Simulation summary

GGA-PBEsol predicts that Ge1 O8 Ti3 (space group No. 156) (ε$_{biax}$ = +1% in the (11-20) plane) (remark: doubtful) has a hole mass (harmonic mean over directions) of 1.330 m_e.
r2SCAN+D3(BJ) predicts that a sheet of GaTe has a mean in-plane Young's modulus of the sheet of 65.69 N/m.
rev-vdW-DF2 gives Cd1 Hg4 Te5 (space group No. 119) a formation energy of -0.1 eV per atom.
GGA-PBEsol predicts that O9 Pb1 Sn3 Sr2 (space group No. 123) (at p = 4.5 GPa) has a volume of 13 Å³ per atom.
PET-OMat-S+D3(BJ) (machine-learned potential) gives Ba2 O6 Ti1 Zr1 (space group No. 123) a volume of 14 Å³ per atom.
GGA-PBEsol predicts that Ta3Ge2Si4 (space group C2) has a density of states within about 0.2 eV of the Fermi level of 0.378 states/eV per atom.
r²SCAN gives W3Nb (space group Cmmm) a density of states within about 0.2 eV of the Fermi level of 0.370 states/eV per atom and a mean Fermi velocity of 7.613 10⁵ m/s.
GGA-PBEsol gives C5 Hf2 Si3 (space group No. 160) (remark: doubtful) a hole mass (harmonic mean over directions) of 1.172 m_e.
rVV10 gives SnGeO2 (space group Pmn21) a density of 4.962 g/cm³, a mean distance to the nearest neighbour of 2.034 Å, a lattice constant a of 3.294 Å, a lattice constant b of 9.807 Å, a lattice constant c of 4.627 Å and a mean distance from the O site to its 3 nearest neighbours of 2.076 Å.
GGA-PBEsol gives Al3 As4 In1 (space group No. 38) (ε$_{biax}$ = -1% in the (010) plane) an energy relative to the unstrained cell of 2.072 meV/atom and a mean in-plane stress, positive in tension of -1.366 GPa.
r²SCAN gives Ge1 Na6 O8 W1 (space group No. 3) (remark: doubtful: it includes the strain energy of another functional's geometry) a formation energy of -2.0 eV per atom.
PET-OMat-S (machine-learned potential) gives S2 Sn1 (space group No. 136) a volume of 24 Å³ per atom.
PET-OMat-S (machine-learned potential) gives In1 N6 Sc2 Y3 (space group No. 10) a formation energy of -1.5 eV per atom.
GGA-PBEsol predicts that Al3 Ga1 O6 (space group No. 6) (ε$_{biax}$ = +2.4% in the (001) plane) has a lattice constant a of 5.421 Å, a lattice constant b of 3.129 Å, a lattice constant c of 6.037 Å, a density of 4.191 g/cm³, a mean distance to the nearest neighbour of 1.899 Å and a shortest distance from O to its first shell of neighbours of 1.769 Å.
LAK gives B4 Fe2 Mo1 (space group No. 71) (-0.75% uniaxial deformation along [001]) (remark: doubtful: the cells may be in different spin or electronic states, so their differences needn't come from the stated change) a density of states within about 0.2 eV of the Fermi level of 0.430 states/eV per atom, a spin polarisation near the Fermi level of -13.10 % and a largest spin moment on one atom of 1.632 μB.
Tersoff (force field) predicts that 8H-SiC (ε$_{biax}$ = +1.5% in the (0001) plane) has a volume of 11 Å³ per atom. In the lab, unstrained SiC (8-layer polytype, P63mc) shows a volume of 10.34 Å³/atom (diffraction).
r2SCAN+D3(BJ) gives wurtzite CdS (space group No. 186) a calculated band gap of 1.6 eV. Experiment gives it a band gap of 2.4 eV (bulk).
PET-OMat-S (machine-learned potential) predicts that ScSbGe2Te2 (space group P4mm) has a volume of 24 Å³ per atom.
GGA-PBEsol gives Hf1 Si4 Ti1 (space group No. 38) (+2% uniaxial deformation along [100]) a lattice constant a of 3.669 Å, a lattice constant b of 3.561 Å, a lattice constant c of 13.82 Å, a density of 6.228 g/cm³, a mean distance to the nearest neighbour of 2.538 Å and a shortest distance from Hf to its first shell of neighbours of 2.667 Å.
GW (G₀W₀@PBE) gives Al1 B1 N2 (space group No. 156) a calculated band gap of 5.5 eV.
GGA-PBEsol gives Ag2NiSn (space group P4/nmm) (+1% biaxial strain in the (110) plane) a strain normal to the (110) plane of -1.232 %.
GFN1-xTB (tight binding) predicts that InGaAl2P4 (space group P-42m) (-2.4% uniaxial strain along [001]) has a volume of 23 Å³ per atom.
GGA-PBEsol gives PtPd4CoSi3 (space group Pm) a formation energy of -0.6 eV per atom.
MACE-MPA-0 (machine-learned potential) predicts that chalcopyrite CdGeAs$_2$ (ε$_{biax}$ = +0.75% in the (001) plane) (remark: without LO-TO splitting) has a highest zone-center phonon of 230 cm⁻¹. In the lab, unstrained CdGeAs2 (I-42d) shows a highest zone-centre phonon of 273.7 cm⁻¹ (room-temperature micro-Raman).
GW (G₀W₀@PBE) gives AlB3N4 (space group P-6m2) a calculated band gap of 5.2 eV.
r²SCAN gives CdBeZn2Se2Te2 (space group Cmm2) a volume of 26 Å³ per atom.
GGA-PBE predicts that AsTaTe4 (space group Cmmm) (at 0.5 GPa) has a volume of 31 Å³ per atom.
HSE06@PBE predicts that Ga1 In1 S1 Se1 (space group No. 156) (ε$_{biax}$ = +3% in the (0001) plane) has a calculated smallest direct gap of 0.691 eV.
GGA-PBEsol predicts that O2 Zr1 (space group No. 137) (+1.2% uniaxial deformation along [001]) has a lattice constant a of 3.582 Å, a lattice constant c of 5.238 Å, a density of 6.088 g/cm³, a mean distance to the nearest neighbour of 2.072 Å, a shortest distance from Zr to its first shell of neighbours of 2.072 Å and a longest distance from Zr to its first shell of neighbours of 2.072 Å. When unstrained O2 Zr1 (tetragonal, P42/nmc) is measured, a = 5.11 Å (face-centred fluorite-type cell) and the density is 6.09 g/cm³ (ceramic, Y2O3-stabilised).
GGA-PBE gives a sheet of PbI2 an electron affinity of 4.0 eV.
LAK gives FeNi2 (space group Fmmm) a density of states within about 0.4 eV of the Fermi level of 0.694 states/eV per atom, a spin polarisation near the Fermi level of -64.08 % and a largest spin moment on one atom of 3.029 μB.
GGA-PBEsol predicts that Ga3 N4 Sc1 (space group No. 221) (ε$_{biax}$ = +0.5% in the (110) plane) has a lowest optical phonon at the zone centre (negative if imaginary) of 128.8 cm⁻¹.